Simulation summary

According to r2SCAN+D3(BJ), hexagonal Ge2SiC in P-6m2 (at 1.5 GPa) has a change in cell volume of -7.756 %.

According to PBE+rVV10L, monoclinic Se5Te in C2 has an electron effective mass of 0.08 m₀.

According to DFT (PBE), trigonal WSiC2 in P3m1 (-3% biaxial strain in the (0001) plane) has a strain perpendicular to the (0001) plane of 1.541 %.

According to DFT (PBE), an ultrathin sheet of ZrSnS2Se2 (-0.5% biaxial strain in its plane) has a calculated E_gap of 0.0 eV.

According to DFT (PBE), GeAl2SiO6 in P-6m2 (at 3 GPa) has a calculated E_gap of 0.0 eV.

At the MACE-MPA-0 (machine-learned potential) level, spinel magnesium indium oxide (remark: without LO-TO splitting) shows a top zone-centre optical mode of 566 1/cm.

According to MACE-MPA-0 (machine-learned potential), tetragonal La2TiVO6 in P4/mmm has a minimum optical phonon frequency ω_min at the Γ point (imaginary modes negative) of -74.90 1/cm.

At the DFT (PBE) level, rhombohedral ZnSnCl6 in R-3 shows a c33 of 60.85 GPa, a c44 of 15.96 GPa, a Hill-averaged Poisson ratio of 0.254, an isotropic aggregate VP of 3.552 km s⁻¹, a polycrystalline shear wave velocity of 2.039 km s⁻¹ and a θD^el of 232.3 K.

According to MACE-MPA-0 (machine-learned potential), cubic ordered AlAs0.5Sb0.5 in F-43m has an average volume per atom of 26 Å3/atom.

According to HSE06@PBE, monoclinic Y2GeSnO7 in Cm (-2.25% biaxial strain in the (010) plane, other dimensions held) has a calculated E_gap of 5.2 eV.

At the PET-OMAD-S (machine-learned potential) level, Ga3NPAs in P3m1 (+2.4% biaxial strain in the (11-20) plane) shows an average volume per atom of 18 Å3/atom.

According to DFT (PBEsol), orthorhombic CuVSSe in Pmm2 (+1% biaxial strain in the (001) plane) has a longest Se–X distance (X = first-shell neighbor) of 2.423 Å and a strain perpendicular to the (001) plane of -1.524 %.

At the MACE-MPA-0 (machine-learned potential) level, B11 TiAg in P4/nmm shows an average volume per atom of 18 Å3/atom. As measured, TiAg (P4/mmm) has a volume of 17.17 Å³/atom (diffraction).

At the SevenNet-l3i5 (machine-learned potential) level, trigonal PdNiAg2Sn4 in P-3m1 shows a minimum optical phonon frequency ω_min at the Γ point (imaginary modes negative) of 41.74 1/cm.

According to DFT (PBEsol), monoclinic Ga3SbN4 in Cm has an average volume per atom of 13 Å3/atom.

According to PET-OMat-S (machine-learned potential), hcp yttrium in P63/mmc (remark: without LO-TO splitting) has a top zone-centre optical mode of 141 1/cm.

According to DFT (r2SCAN), WMo3C4 in P63/mmc (-1.2% biaxial strain in the (0001) plane) has a lattice parameter a of 5.763 Å, a cell parameter along the c axis of 5.741 Å, a density ρ of 10.45 g/cc, an average nearest-neighbor distance ⟨dNN⟩ of 2.194 Å, a minimum first-shell distance around W of 2.192 Å and a longest W–X distance (X = first-shell neighbor) of 2.192 Å.

At the DFT (LDA) level, SnGeO4 in P-3m1 (+2% biaxial strain in the (0001) plane) shows an E_strained − E_unstrained of 11.86 meV atom⁻¹ and an average in-plane stress (tensile positive) of 7.767 GPa.

According to HSE06@PBE, trigonal In3P2As in P3m1 has a calculated E_gap of 0.9 eV.

According to PBE+U, orthorhombic tridymite (silicon dioxide) in C2221 has a calculated E_gap of 6.4 eV. Experiment gives SiO2 (phase not stated) a band gap of 9.0 eV (300 K).

At the DFT (r2SCAN) level, hexagonal SbTe in P63/mmc (started as NiAs type) (remark: doubtful: it includes the strain energy of another functional's geometry) shows a ΔE (vs. P-3m1 phase) of 230.8 meV atom⁻¹.

At the PET-OMat-S (machine-learned potential) level, tetragonal WS3 (tungsten trisulphide) in P4/ncc (remark: doubtful: it relaxed to a cell whose proportions differ from the given one's by over 8%) shows a formation enthalpy of -0.3 eV per atom.

According to DFT (PBEsol), zinc blende ZnTe has a Hill-averaged Poisson ratio of 0.294, an isotropic aggregate VP of 3.802 km s⁻¹, a polycrystalline shear wave velocity of 2.053 km s⁻¹ and a θD^el of 224.8 K. Experimentally, it has a Poisson's ratio of 0.3, a longitudinal speed of sound of 3.8 km/s (298 K) and a Debye temperature of 225 K (cubic, single crystal).

According to RPBE, FeSi-type ruthenium monosilicide has a calculated Eg^dir of 0.318 eV. Measurements on it find a band gap of 0.26 eV (electrical transport).